Calculated properties

Calculations on the Nb-Co-Pb compound NbCoPb (space group F-43m) (+3% biaxial strain in the (110) plane) with GGA-PBE yield an E_strained − E_unstrained of 19.43 meV atom⁻¹ and a half-trace of the in-plane stress tensor (compression negative) of 5.230 GPa.
Calculations on spinel hafnium(IV) nitride with WC yield a volume per atom of 13.1 Å^3/atom. Experimentally, Hf3N4 (I-43d) has a volume of 10.75 Å³/atom (diffraction).
With rev-vdW-DF2, we obtain for WMoSe2Te2 (space group P-6m2) (+1.2% biaxial strain in the (0001) plane) (remark: without LO-TO splitting) a maximum zone-center phonon frequency (no LO-TO splitting) of 325 cm^-1.
With PET-MAD-S 1.6 (machine-learned potential), we obtain for Cs2CdPbBr6 (space group P4/mmm) (-1.5% biaxial strain in the (100) plane) a volume per atom of 37.1 Å^3/atom.
Calculations on Si2GeO6 (space group C222) (-1.5% biaxial strain in the (100) plane) with GGA-PBEsol (remark: doubtful) yield a min. Ge–1NN distance of 1.744 Å and a maximum first-shell bond length around germanium of 1.744 Å.
With PET-MAD-S 1.6+D3(BJ) (machine-learned potential), we obtain for Mo2S3Se (space group Pmn21) (-1.5% biaxial strain in the (010) plane) a volume per atom of 18.1 Å^3/atom.
With GGA-PBEsol, we obtain for KAlZr2O6 (space group P4/mmm) a volume per atom of 13.4 Å^3/atom.
Calculations on H2HgSnO4 (space group Pmc21) with SevenNet-0 (machine-learned potential) yield a volume per atom of 11.5 Å^3/atom.
With GGA-PBE, we obtain for Re2MoO9 (rhenium molybdenum oxide) (space group P4/mmm) (+2.4% biaxial strain in the (001) plane, other dimensions held) a calculated band gap of 0.00 eV.
Calculations on Mo4N3 (molybdenum nitride) (space group I4/mmm) with LDA yield a lattice parameter a of 4.205 Å, a lattice constant c of 8.361 Å, a D_calc of 9.567 g cm⁻³ and an average distance from each atom to its closest neighbor of 2.096 Å.
With GGA-PBEsol, we obtain for B2NP (space group P3m1) a volume per atom of 8.7 Å^3/atom.
With GGA-PBEsol, we obtain for B2 CuZr (-1.5% biaxial strain in the (111) plane) a net magnetization of 0.10 μ_B/atom.
Calculations on Ba2OI2 (space group Cmmm) (+2% uniaxial strain along [010]) with GGA-PBE yield a volume per atom of 36.4 Å^3/atom.
With SevenNet-0+D3(BJ) (machine-learned potential), we obtain for RbLuSe2 (rubidium lutetium selenide) (space group R-3m) (-1.5% uniaxial strain along [0001]) an E_strained − E_unstrained of 1.226 meV atom⁻¹ and an axial stress under uniaxial loading (tensile positive) of -0.903 GPa.
With LAK, we obtain for the Co-Al compound Co15Al4 (space group P4/mmm) a DOS within ~0.4 eV of EF of 0.535 states/eV per atom, a spin polarisation of the electronic states near the Fermi level of -46.76 % and a largest on-site spin moment of 1.953 μB.
With GGA-PBE, we obtain for SiC (space group P63/mmc) a DOS within ~0.2 eV of EF of 0.111 states/eV per atom.